{"formula": "rhombohedral InAlO3 (indium aluminum oxide)", "sg": "R3c, no. 161", "case": "(11-20) facet, 10.3 Å slab", "xc": "PBEsol", "γ_surf [J/m2]": 1.43}
{"formula": "tetragonal Co2ZrSi2 (cobalt zirconium silicide)", "sg": "I4/mmm, no. 139", "xc": "PBEsol", "DOS within ~0.4 eV of EF [states/eV per atom]": 0.571}
{"formula": "sinoite (Si2N2O)", "case": "(110) facet, 9.4 Å slab", "xc": "r2SCAN", "electron affinity [eV]": 2.67}
{"formula": "alpha-GeSe", "sg": "Pnma, no. 62", "case": "free-standing 2D crystal, 2-layer slab", "xc": "PBE0@PBE", "IP [eV]": 5.21, "experiment": "GeSe (orthorhombic layered, Pnma): ionisation energy 5.48 eV (XPS)"}
{"formula": "Ta2BP", "sg": "R-3m", "case": "(11-20) surface, 6.7 Å film", "xc": "r2SCAN", "γ_surf [J/m2]": 2.58}
{"formula": "tetragonal ordered Sn0.5Ge0.5O2 (110)", "sg": "I4_1md, no. 109", "case": "7.0 Å slab", "xc": "PBE", "γ_surf [J/m2]": 0.84}
{"formula": "Sb2Ga2YN5", "sg": "I-4m2", "xc": "r2SCAN+SOC", "remark": "doubtful: it includes the strain energy of another functional's geometry", "formation enthalpy [eV atom⁻¹]": -0.01}
{"formula": "YGaAl2O6", "sg": "R32", "xc": "PBEsol", "remark": "doubtful: the cell and its end members may not have kept one structure", "enthalpy of mixing ΔH_mix from the R-3c end members YAlO3 and GaAlO3 [meV/atom]": 69.06}
{"formula": "TlGaS2", "sg": "P3m1", "case": "sheet, 4 layers", "xc": "PBE+D3(BJ)", "remark": "doubtful", "electron work function [eV]": 6.57}
{"formula": "monoclinic Li3GaAl2O6 (lithium gallium aluminum oxide)", "sg": "C2/m, no. 12", "case": "(100) facet, 4.3 Å slab", "xc": "PBEsol", "nearest-neighbor distance averaged over all atoms [Å]": 1.789, "z_max − z_min of the slab's atomic positions [Å]": 3.392, "minimum distance between any two atoms [Å]": 1.670}
{"formula": "rock-salt BaTe (110)", "sg": "Fm-3m, no. 225", "case": "7.5 Å slab", "xc": "HSE06@PBE", "IP [eV]": 4.07, "experiment": "BaTe (cubic, Fm-3m): ionisation energy 4.8 eV (298 K, photoelectric threshold)"}
{"formula": "monoclinic ordered W0.5Mo0.5 (100)", "sg": "C2/m, no. 12", "case": "4.4 Å slab", "xc": "r2SCAN+SOC", "calculated band-gap energy [eV]": 0.00}
{"formula": "hexagonal ordered In0.5Ga0.5S", "sg": "P-6m2, no. 187", "case": "neutral Va_In, 32-atom supercell", "xc": "LDA", "calculated max. energy gap near EF [eV]": 0.749, "calculated occupied-unoccupied gap [eV]": 0.000}
{"formula": "rhombohedral ordered Mg0.5Zn0.5Te0.25Se0.75", "sg": "R3m, no. 160", "xc": "MACE-MPA-0 (machine-learned potential)", "bulk modulus B0 [GPa]": 45}
{"formula": "Cd2AsBr", "sg": "P3m1", "case": "(11-20) surface, 8.3 Å film", "xc": "PBEsol", "nearest-neighbor distance averaged over all atoms [Å]": 2.638, "z_max − z_min of the slab's atomic positions [Å]": 7.448, "minimum distance between any two atoms [Å]": 2.590}
{"formula": "monoclinic ordered Hf0.5Zr0.5O2 (010)", "sg": "P2_1/c, no. 14", "case": "4.8 Å slab", "xc": "LDA", "electron affinity [eV]": 3.45}
{"formula": "trigonal Gd2O2Se (10-11)", "sg": "P-3m1, no. 164", "case": "12.0 Å slab", "xc": "PBEsol", "nearest-neighbor distance averaged over all atoms [Å]": 2.337, "z_max − z_min of the slab's atomic positions [Å]": 10.70, "minimum distance between any two atoms [Å]": 2.096}
{"formula": "monoclinic KSbS2 (001)", "sg": "C2/c, no. 15", "case": "8.9 Å slab", "xc": "r2SCAN+rVV10", "remark": "doubtful: it includes the strain energy of another functional's geometry", "γ_surf [J/m2]": 0.25}
{"formula": "cubic perovskite TiSrO3", "case": "In_Ti, 1 out of 8", "xc": "SevenNet-l3i5 (machine-learned potential)", "energy of substitution [eV]": 6.71}
{"formula": "orthorhombic Ba2CuO3 (barium copper oxide)", "sg": "Immm, no. 71", "case": "(010) facet, 4.1 Å slab", "xc": "PBEsol", "electron work function [eV]": 2.96}
{"formula": "CuAu-ordered InAlAs2", "sg": "P-4m2", "case": "neutral Li interstitial, 32-atom cell", "xc": "PBEsol", "calculated max. energy gap near EF [eV]": 0.605, "calculated occupied-unoccupied gap [eV]": 0.000}
{"formula": "triclinic ordered Ga0.5Al0.5P0.25As0.75", "sg": "P1, no. 1", "case": "neutral As_P, 32-atom supercell", "xc": "PBE+D3(BJ)", "calculated max. energy gap near EF [eV]": 1.078, "calculated occupied-unoccupied gap [eV]": 1.078}
{"formula": "monoclinic ordered GeSb2S1.5Te2.5", "sg": "Pm, no. 6", "xc": "rev-vdW-DF2", "mean atomic volume [A^3/atom]": 28.3}
{"formula": "rhombohedral CoNiSi4 (cobalt nickel silicide)", "sg": "R-3m, no. 166", "case": "neutral H_i, 24-atom supercell", "xc": "PBE", "remark": "doubtful: the average over energy may be far from the value at the Fermi level itself, and can even change the other way", "DOS within ~0.4 eV of EF [states/eV per atom]": 0.168}
{"formula": "SnSiO4", "sg": "C2221", "xc": "PBEsol", "Debye temperature from elastic constants [K]": 267.8}
{"formula": "Ge2SnN4", "sg": "Cc", "xc": "SevenNet-0 (machine-learned potential)", "Hill shear modulus [GPa]": 60.43, "E_VRH [GPa]": 158.0, "frequency of the highest optical mode at Γ in the computed cell [cm-1]": 764.6}
{"formula": "BiSbTe3", "sg": "R3m", "case": "sheet, 2 layers", "xc": "PBE", "calculated smallest valence-to-conduction band gap at the same k-point [eV]": 0.529}
{"formula": "trigonal MnCoS2 (manganese cobalt sulfide)", "sg": "P-3m1, no. 164", "xc": "PET-OMat-S (machine-learned potential)", "bulk modulus B0 [GPa]": 57}
{"formula": "AgGaSeTe", "sg": "Cc", "case": "(010) surface, 12.9 Å film", "xc": "PBEsol", "calculated band-gap energy [eV]": 1.10}
{"formula": "Hf3Si3P8", "sg": "Imm2", "case": "Zr substituting for Hf (site 1 of 2), 1 in 6", "xc": "LDA", "energy of substitution [eV]": -0.05}
{"formula": "monoclinic HfSSe", "sg": "Cm, no. 8", "xc": "PET-MAD-S 1.6+D3(BJ) (machine-learned potential)", "mean atomic volume [A^3/atom]": 23.9}
{"formula": "SrAl4", "sg": "I4/mmm", "case": "Na substituting for Sr, 1 in 5", "xc": "PBE", "DOS within ~0.4 eV of EF [states/eV per atom]": 0.280}